| Formula | Space group | System | measured | Theory | Remark | Result |
|---|---|---|---|---|---|---|
| monoclinic Sn₃GeSi₂N₈ | Pm | neutral antisite germanium on the silicon sublattice (site 2 of 2), 28-atom cell | - | PBE+D3 | - | calculated largest eigenvalue gap in the neighborhood of the Fermi level 1.233 eV; calculated E_LUMO − E_HOMO 1.233 eV |
| B8AsP3Sb4 | I-4m2 | - | - | HSE06@PBE | - | calculated bandgap 1.3 eV |
| monoclinic SnTiHf₂S₈ | P2/m | isolated sheet, 2 layers | - | PBE+D3(BJ) | - | IP 6.3 eV |
| Pt₂GeSi | - | thin film exposing the (100) face, about 10 Å thick ({110} on the underlying tetragonal axes), with Sn for the outermost Ge | - | PBEsol | - | mean distance to the closest neighbouring atom 2.457 Å; thickness d from the bottommost to the topmost atom 8.785 Å; first-neighbor distance from a substitutional site to the film's host atoms 2.567 Å |
| hexagonal SnMn₃ | P6₃/mmc | - | - | PBEsol | - | net magnetization 1.3 μB/atom |
| rhombohedral GeBi₂S₂Te₂ | R3m | isolated sheet, 1 layer | - | PBE | doubtful | IP 6.0 eV |
| K2As2SnS6 | P-3 | - | optical gap = 1.89 eV (at an unstated temperature, by diffuse reflectance, on a powder) | PBEsol | - | calculated largest eigenvalue gap in the neighborhood of the Fermi level 1.204 eV; calculated E_LUMO − E_HOMO 1.204 eV |
| rhombohedral GeBiInTe₄ | R3m | isolated sheet, 2 layers | - | r2SCAN | doubtful | IP 4.9 eV |